DFT results

PBE0@PBE predicts that InNaF$_{4}$ in R$\bar{3}$m, rhombohedral has a calculated E$_{g}$ (direct) of 7.129 eV.

DFT-LDA gives Ba2CaWO6 in I4/m (-1.5% biaxial strain in the (110) plane) a calculated E$_{g}$ (direct) of 2.793 eV. Experimentally, unstrained Ba2CaWO6 (I4/m) has an optical gap of 3.6 eV (at room temperature, from the onset of optical absorption).

HSE06@PBE predicts that 2H-SiC in P63mc (+1.5% biaxial strain in the (10-10) plane, other dimensions held) has a calculated E$_{g}$ (direct) of 4.994 eV. As measured, unstrained SiC (3C, F-43m) has a smallest direct gap of 6.0 eV (298 K).

GGA-PBE predicts that ordered Cd$_{0.2}$Zn$_{0.8}$S in I$\bar{4}$m2, tetragonal has a calculated E$_{g}$ (direct) of 1.689 eV. Experimentally, Cd0.2Zn0.8S (alloy, F-43m) has a band gap of 3.25 eV (film, 190 nm, optical absorption).

PBE+D3(BJ) predicts that In2Ga2P3Sb in Cmm2 (remark: doubtful: the gap is so narrow that the bands may be crossed or inverted) has a calculated E$_{g}$ (direct) of 0.097 eV.

GGA-PBEsol predicts that α-cesium tin triiodide (under uniaxial strain of -1.6% in the [001] direction) has a calculated E$_{g}$ (direct) of 0.232 eV.

r²SCAN predicts that AlBN$_{2}$ in P3m1, trigonal ((0001) in-plane biaxial strain of +3%, no out-of-plane cell relaxation) has a calculated E$_{g}$ (direct) of 4.689 eV.

HSE predicts that HfSi$_{2}$GeO$_{8}$ in Pm, monoclinic has a calculated E$_{g}$ (direct) of 5.798 eV.

PBE0@PBE predicts that CdZn5Se6 in P3m1 has a calculated E$_{g}$ (direct) of 2.437 eV. Experiment gives CdZn5Se6 (alloy, F-43m) a band gap of 2.43 eV (295 K, free-exciton photoluminescence).

GGA-PBEsol predicts that TiGe in F$\bar{4}$3m, cubic (at the lattice parameters of SnGe) has a calculated E$_{g}$ (direct) of 0.358 eV.

GGA-PBEsol gives NbTaNaKO$_{6}$ in Pmmm, orthorhombic a calculated E$_{g}$ (direct) of 1.736 eV.

GW (G0W0 from PBEsol) gives HfZrO4 in Pc (-1.5% biaxial strain in the (001) plane) a calculated E$_{g}$ (direct) of 5.874 eV.

PBE+D3 gives ordered Ge$_{0.5}$Si$_{0.5}$S$_{2}$ in I$\bar{4}$, tetragonal (uniaxial ε_[001] = +3%, ε$_{⊥}$ = 0) a calculated E$_{g}$ (direct) of 2.425 eV.

PBE0 predicts that YN in Fm-3m (on the lattice of LaN) has a calculated E$_{g}$ (direct) of 2.642 eV.

GGA-PBE gives carbon dioxide in P4$_{3}$2$_{1}$2, tetragonal a calculated E$_{g}$ (direct) of 6.688 eV.

r²SCAN predicts that tin(IV) selenide in I$\bar{4}$2d, tetragonal has a calculated E$_{g}$ (direct) of 1.438 eV. In experiments on SnSe2 (P-3m1), the smallest direct gap is 1.62 eV (optical measurement).

r2SCAN0 predicts that 6R-lead diiodide has a calculated E$_{g}$ (direct) of 3.834 eV. Experimentally, PbI2 (P-3m1) has a band gap of 2.5 eV.

HSE06@PBE predicts that Zn$_{2}$HgCdS$_{4}$ in P3m1, trigonal (P = 4 GPa) has a calculated E$_{g}$ (direct) of 1.726 eV.

HSE predicts that zinc-blende aluminium phosphide (biaxially strained by +1% in the (110) plane) has a calculated E$_{g}$ (direct) of 3.993 eV. Experimentally, unstrained AlP (F-43m) has a smallest direct gap of 3.6 eV (298 K).

HSE06@PBE gives a freestanding sheet of aluminum trichloride (both in-plane lattice constants changed by -2%) a calculated E$_{g}$ (direct) of 7.123 eV.

GW (G0W0 from PBE) predicts that HfSSe in R3m, rhombohedral has a calculated E$_{g}$ (direct) of 1.698 eV.

HSE06+D3(BJ)-ATM predicts that Zn$_{3}$HgS$_{3}$Te in Cm, monoclinic (under uniaxial strain of -1.5% in the [001] direction) has a calculated E$_{g}$ (direct) of 1.030 eV.

GGA-PBEsol predicts that a freestanding sheet of BiSbS$_{3}$ has a calculated E$_{g}$ (direct) of 1.174 eV.